Computed values

Formula  Symmetry  Method  Result  measured
antifluorite Na2Te  -  r2SCAN+D3  volume 31 Å^3/atom  volume = 32.60 Å³/atom (diffraction)
K2MgC2O6  R-3m  r2SCAN+D4  a-axis lattice constant 5.144 Å; c-axis length 17.063 Å  a = 5.154, c = 17.288 Å (single crystal, synchrotron single-crystal XRD)